First-principles data

formula	symmetry	system	method	remark	result	experiment
WMo	Pmm2	+2.4% uniaxial strain along [010]	DFT-PBEsol	-	cell volume per atom 16 A^3/atom	-
Cu1 O2 Sn1	No. 99	-	PBE+D3(BJ)	-	mean nearest-neighbour (NN) spacing 2.028 Å; lattice parameter along the a axis 3.836 Å; ⟨dNN⟩ (Cu site, 4-fold coordination) 1.950 Å	-
zinc-blende gallium mononitride	No. 216	-	GFN1-xTB (tight binding)	-	cell volume per atom 13 A^3/atom	GaN (P63mc): volume = 11.52 Å³/atom (diffraction)
Bi4 C1 Zr4	No. 139	-	HSE03	-	calculated band gap 0.0 eV	-
ordered Hf0.4Ti0.6N	No. 71	(001) biaxial strain, ε = -1.6%	DFT-r2SCAN	-	lattice parameter along the a axis 3.040 Å; lattice constant b 4.302 Å; c-axis lattice parameter 15.58 Å; mass density 9.302 g/cm3; mean nearest-neighbour (NN) spacing 2.134 Å; shortest Hf–neighbor distance in the first coordination shell 2.151 Å	-
Cs2 F4 Zn1	No. 139	at 2 GPa	HSE06@PBE	-	calculated lowest direct bandgap 8.039 eV	-
Ga2 O8 Sc2 Si1	No. 12	-	SevenNet-0 (machine-learned potential)	without LO-TO splitting	maximum zone-center phonon frequency (no LO-TO splitting) 856 cm-1	-
C3 Ga5 N1	No. 186	-	PET-OMat-S (machine-learned potential)	-	G_VRH 91.80 GPa; Young's modulus (Voigt–Reuss–Hill average) 222.3 GPa; single-crystal elastic constant C11 284.9 GPa; single-crystal elastic constant C12 89.68 GPa; single-crystal elastic constant C13 48.26 GPa; single-crystal elastic constant C33 225.9 GPa	-